Simulation summary

B1 C3 Ni8 in P422 by r2SCAN → density 8.377 g/cm³, mean distance to the nearest neighbour 2.069 Å, lattice constant a 4.774 Å, lattice constant c 4.492 Å, mean distance from B to its 10 nearest neighbours 2.126 Å, mean distance from C to its 10 nearest neighbours 2.109 Å
(11$\bar{2}$0)-oriented Al1 As2 Ga4 P3 surface in R3m, 5.9 Å slab by HSE06 → computed smallest direct gap 1.169 eV
(0 0 1)-oriented Cu2 Pt1 surface in I4$_{1}$/amd, 16.7 Å slab by r2SCAN → density of states within about 0.2 eV of the Fermi level 0.467 states/eV per atom
As3 P3 Sr2 in Cm by LDA → volume 22.1 Å³/atom
Cr2 Mo1 in Fd$\bar{3}$m, neutral molybdenum monovacancy, 24-atom simulation cell, Mo-rich chemical potentials by PET-OMat-S (machine-learned potential) → formation energy 3.43 eV
Mg3 Ni8 Y1 in R3m, calcium substitutional on magnesium (next to 4 Mg and 12 Ni), 1 out of 12 by PBEsol → density of states within about 0.4 eV of the Fermi level 0.917 states/eV per atom
Ti3Ni3Ge2Si in P-62m by LDA → density of states within about 0.4 eV of the Fermi level 0.737 states/eV per atom
monoclinic LaNbO$_{4}$ by MS1 (remark: doubtful) → computed widest gap near the Fermi level 4.598 eV, computed gap between filled and empty levels 4.598 eV; vs measured: optical gap = 4.35 eV (from a fit that allows for excitons, at an unstated temperature, by diffuse reflectance, on a powder)
Br4 Cs2 F2 Ta1 in C2/m, neutral fluorine monovacancy, 36 atoms per supercell, pure elements as reference by HSE06 (remark: doubtful: it includes the strain energy of another functional's geometry) → formation energy 5.66 eV
(10$\bar{1}$1)-oriented Ir surface in R$\bar{3}$m, 11.7 Å slab by PET-OMat-S (machine-learned potential) → surface energy 2.30 J/m2
Hf1 Mg1 O6 Y2 in R3, phosphorus substitutional on oxygen (site 1 of 2), 1 out of 24 by rMS-RPBEl (remark: doubtful: it includes the strain energy of another functional's geometry) → substitution energy 7.32 eV
(1 1 0)-oriented Cd1 Co1 Mn1 Si1 surface in P4mm, 3.9 Å slab by PBEsol → surface energy 1.75 J/m2
Sr4Fe3IrSi4 in P-4m2 by LDA → density of states within about 0.4 eV of the Fermi level 0.797 states/eV per atom
As1 Ga2 N1 in Pmc2$_{1}$, neutral antisite arsenic on the gallium sublattice (site 2 of 2), calculated in a cell of 32 atoms by sX-LDA → density of states within about 0.4 eV of the Fermi level 0.017 states/eV per atom
(1 1 0)-oriented B2 GdAl surface, 7.6 Å slab by r2SCAN+SOC (remark: doubtful: it includes the strain energy of another functional's geometry) → surface energy 1.04 J/m2
Ba2SrCa in R3m, (11-20) surface, 8.3 Å film by rev-vdW-DF2 (remark: doubtful: it includes the strain energy of another functional's geometry) → surface energy 0.41 J/m2
(11$\bar{2}$0)-oriented Co4 Ni3 Pt1 surface in R3m, 6.3 Å slab by PBEsol → work function 4.71 eV
(10$\bar{1}$1)-oriented Co2 Ni2 Pd1 surface in R$\bar{3}$m, 8.8 Å slab by LDA → density of states within about 0.2 eV of the Fermi level 1.447 states/eV per atom, spin polarisation near the Fermi level -69.16 %, largest spin moment on one atom 1.821 μB
Hf1 S3 Se3 Ti1 Zr1 in R3 by r2SCAN+D3(BJ) → mean electron effective mass 0.66 m_e
C8 Cr1 Mo3 W4 in Amm2 by HSE06 → density of states within about 0.4 eV of the Fermi level 0.143 states/eV per atom
Br3 Cu1 Rb2 in Pnma, neutral bromine monovacancy (site 2 of 3), calculated in a cell of 48 atoms by HSE06 (remark: doubtful: the cell, or its vacuum, may be too small for this result) → computed widest gap near the Fermi level 3.163 eV, computed gap between filled and empty levels 0.000 eV
Ca1 Ni1 Si3 in I4mm, neutral silicon monovacancy (5-fold site), 25 atoms per supercell, pure elements as reference by PET-OMat-S (machine-learned potential) → formation energy 1.45 eV
tetragonal YSi$_{2}$, strontium substitutional on yttrium, 1 out of 10 by r2SCAN → density of states within about 0.4 eV of the Fermi level 0.426 states/eV per atom
Au3 Pt1, thin film exposing the (11$\bar{2}$0) face, slab thickness ca. 7 Å, Miller indices {110} referred to the underlying cubic lattice by PBEsol (remark: doubtful) → density of states within about 0.2 eV of the Fermi level 0.508 states/eV per atom